Computed values

Cd2(CN2)F2 in C2/m by r2SCAN -> atomic volume 14.5 Å3/atom
SnZn3Au4La2 in P-4m2 by r2SCAN -> atomic volume 21.5 Å3/atom
TiThO4 in I4_1/amd by r2SCAN -> atomic volume 14.9 Å3/atom
NbTi2Sb2 in Cmc2_1 by r2SCAN -> atomic volume 20.3 Å3/atom
KIO2Cl2 in Cmcm by r²SCAN+rVV10 -> atomic volume 25.1 Å3/atom
InAuHfMg in P4mm by r2SCAN -> atomic volume 20.1 Å3/atom
HfY3Tl3Te8 in R-3m by r²SCAN+rVV10 -> atomic volume 35.2 Å3/atom
ZnNb4C2 in Cmcm by r2SCAN -> atomic volume 13.9 Å3/atom
Al3Zr5N in P6_3/mcm by r2SCAN -> atomic volume 18.4 Å3/atom
Ir3Ni in Imm2 by r2SCAN -> atomic volume 13.6 Å3/atom
triiron tetraoxide (Fe3O4) in P2/m by r²SCAN+U -> atomic volume 10.8 Å3/atom [experimental value: Fe3O4 (Fd-3m): volume 10.56 Å³/atom (diffraction)]
monoclinic Pt2LaGe2 in P2_1/c by r2SCAN -> atomic volume 19.5 Å3/atom
Zn23Y6 in Fm-3m by r2SCAN -> atomic volume 17.1 Å3/atom
Ti3V3Pd2 in Pmm2 by r2SCAN -> atomic volume 14.9 Å3/atom
Pb2NaRbAs2 in P3m1 by r²SCAN+rVV10 -> atomic volume 31.2 Å3/atom
BNH3F3 in Pbca by r²SCAN+rVV10 -> atomic volume 8.7 Å3/atom [experimental value: volume 9.33 Å³/atom (diffraction)]
LiAgPdF6 in P-31c by r2SCAN -> atomic volume 13.1 Å3/atom
In2Au8Ca in C2/m by r2SCAN -> atomic volume 19.0 Å3/atom
Co2Si3 in P-4c2 by r2SCAN -> atomic volume 11.9 Å3/atom
Cr(PO4)(OH) in P-1 by r²SCAN+U -> atomic volume 10.2 Å3/atom
ZrCuTlSe2S in Cmcm by r2SCAN -> atomic volume 23.0 Å3/atom
PtBaS6 in P-1 by r²SCAN+rVV10 -> atomic volume 29.1 Å3/atom
La2SrO4 in Cmcm by r2SCAN -> atomic volume 17.4 Å3/atom
Hf10C9 in C2/c by r2SCAN -> atomic volume 13.2 Å3/atom